With GGA-PBE, we obtain for Pb2Pd3As in R-3m a unit cell dimension a of 5.886 Å and a unit-cell edge length c of 11.96 Å. With GGA-PBEsol, we obtain for Ge5SSe2Te2 in R3m, no. 160 an atomic volume of 23.0 Å3/atom. With LDA (VWN), we obtain for a sheet of gallium monosulfide in R-3m, no. 166 (2-layer) a calculated band gap Eg of 1.83 eV. When GaS (3-layer polytype, R-3m) is measured, the band gap is 2.55 eV (film, room-temperature photoluminescence). Calculations on a (11-20) film of AuAg (~9 Å thick ({110} of the parent cubic lattice), outermost Ag replaced by Mg) with GGA-PBE yield a work function of 3.53 eV. With GGA-PBEsol, we obtain for a neutral vacancy on the Al sublattice (site 1 of 2) in lanthanum aluminum oxide in Cmcm, no. 63 (simulation box of 30 atoms) an average outward breathing displacement of the defect's nearest neighbours of 0.059 Å and a maximum atomic displacement in the host lattice of 0.174 Å. With GGA-PBE, we obtain for the (110) cubic boron nitride surface (5.1 Å thick) an ionization potential of 6.46 eV. Calculations on a neutral F self-interstitial in barium hexafluoroplumbate(IV) in R-3m, no. 166 (+1.6% biaxial strain in the (0001) plane, 24-atom supercell) with HSE06@PBE yield a calculated maximum gap around the Fermi energy of 4.308 eV, a calculated energy gap between occupied and unoccupied states of 1.374 eV, a total magnetic moment per cell of 1 μ_B and a largest local magnetic moment (spin contribution) of 0.292 μ_B. Calculations on a sheet of vanadium(III) oxide chloride in Pmmn, no. 59 (1-layer slab) with r2SCAN+D3(BJ) yield a cleavage energy Ecl of 0.25 J m⁻². With GGA-PBEsol, we obtain for the (100) surface of HfTiGe2Si2 in C2 (4.4 Å film) (remark: doubtful: it includes the strain energy of another functional's geometry) an E_surf of 1.52 J m⁻². Calculations on VGaO3 in R32, no. 155 with GGA-PBEsol yield an enthalpy of formation of -2.10 eV per atom. Calculations on a neutral F interstitial in ThAgPO in P4/nmm (32-atom cell, from the pure elements) with GGA-PBEsol yield a formation energy of -0.96 eV. Calculations on a neutral vacancy on the H sublattice (site 1 of 2) in Mg3H4O5 in P-3m1, no. 164 (48-atom supercell, referenced to the pure elements) with MACE-MPA-0+D3(BJ) (machine-learned potential) yield a formation energy of 2.19 eV. With GGA-PBE, we obtain for TaNbP2 in Imm2, no. 44 an atomic volume of 16.0 Å3/atom. With HSE06 hybrid DFT, we obtain for a neutral P vacancy (site 2 of 2) in In4P2AsSb in R3m (32-atom cell) a calculated energy gap between occupied and unoccupied states of 0.000 eV. With optB88-vdW, we obtain for a neutral vacancy on the W sublattice in Ti2WSi6 in C222, no. 21 (simulation box of 36 atoms) an average DOS within approximately ±0.4 eV of the Fermi level of 0.349 states/eV per atom. With GGA-PBE, we obtain for CuZnO2 in Pmma an average DOS within approximately ±0.4 eV of the Fermi level of 0.331 states/eV per atom. Calculations on KAgIn2Se4 in I-4, no. 82 with r2SCAN meta-GGA (remark: doubtful: it includes the strain energy of another functional's geometry) yield a mixing energy relative to AgInSe2 and KInSe2 in the I-42d structure of 57.08 meV per atom. With r2SCAN meta-GGA, we obtain for an As-for-Te substitution (next to 1 Mo and 2 Re) in MoReS2Te2 in Imm2, no. 44 (1 out of 8) a unit cell dimension a of 6.991 Å, a b-axis lattice constant of 7.354 Å, a unit-cell edge length c of 10.27 Å, an average distance from the dopant site to its 3 nearest neighbors of 2.640 Å and a volume change per atom of -0.824 %. Calculations on the (100) surface of SrAg2Si2 in I4/mmm (4.3 Å film) with GGA-PBEsol (remark: doubtful) yield an average DOS within approximately ±0.2 eV of the Fermi level of 0.662 states/eV per atom. With PBE+D3(BJ), we obtain for a sheet of 1T-platinum(IV) selenide (3-layer) a cleavage energy Ecl of 0.74 J m⁻². Calculations on a P-for-Ge substitution (6-fold site) in Ge3F8 in P21/c, no. 14 (doped with 16.7% phosphorus) with MS2 yield a calculated maximum gap around the Fermi energy of 2.445 eV and a calculated energy gap between occupied and unoccupied states of 0.000 eV. Calculations on a neutral S vacancy (site 1 of 6) in CdZn5S6 in P3m1 (36-atom cell, from the pure elements) with GGA-PBEsol yield a formation energy of 3.73 eV. With GGA-PBEsol, we obtain for the (0001) corundum-type indium sesquioxide surface (12.1 Å thick) an E_surf of 1.22 J m⁻². Calculations on the (010) BaSnS2 surface in P21/c, no. 14 (17.8 Å thick) with AM05 (remark: doubtful: it includes the strain energy of another functional's geometry) yield an E_surf of 0.20 J m⁻². Calculations on the (100) Li3GaAl2O6 surface in C2/m, no. 12 (4.3 Å thick) with DFT-LDA (remark: doubtful: it includes the strain energy of another functional's geometry) yield an E_surf of 2.41 J m⁻². With GGA-PBEsol, we obtain for a Ge-for-Ga substitution (site 1 of 2) in TiAl3-type TaGa3 (1 out of 27) a unit cell dimension a of 3.794 Å, a unit-cell edge length c of 8.669 Å, an average distance from the dopant site to its 12 nearest neighbors of 2.818 Å and a volume change per atom of 0.250 %. Calculations on the (11-20) MgCdZnO3 surface in P3m1, no. 156 (4.7 Å thick) with r2SCAN meta-GGA (remark: doubtful: it includes the strain energy of another functional's geometry) yield an E_surf of 1.52 J m⁻². Calculations on HfZr2N3 in I4/mmm, no. 139 with r2SCAN+rVV10 yield an average DOS within approximately ±0.4 eV of the Fermi level of 0.282 states/eV per atom. With GGA-PBEsol, we obtain for a neutral vacancy on the Zr sublattice in a sheet of zirconium chloronitride (simulation box of 24 atoms) (remark: doubtful) a total magnetic moment per cell of 2 μ_B. With GGA-PBE, we obtain for GeSi5 in Imm2, no. 44 an atomic volume of 20.9 Å3/atom. Calculations on a P-for-Se substitution (next to 3 Hf) in HfTiS2Se2 in P3m1, no. 156 (1 out of 8) with r2SCAN+D3(BJ) (remark: doubtful) yield a total magnetic moment per cell of 0.220 μ_B and a largest local magnetic moment (spin contribution) of 0.029 μ_B. With GGA-PBEsol, we obtain for cubic barium titanium oxide in Pm-3m, no. 221 an atomic volume of 12.7 Å3/atom. Experimentally, it has a volume of 13.14 Å³/atom (298 K, diffraction).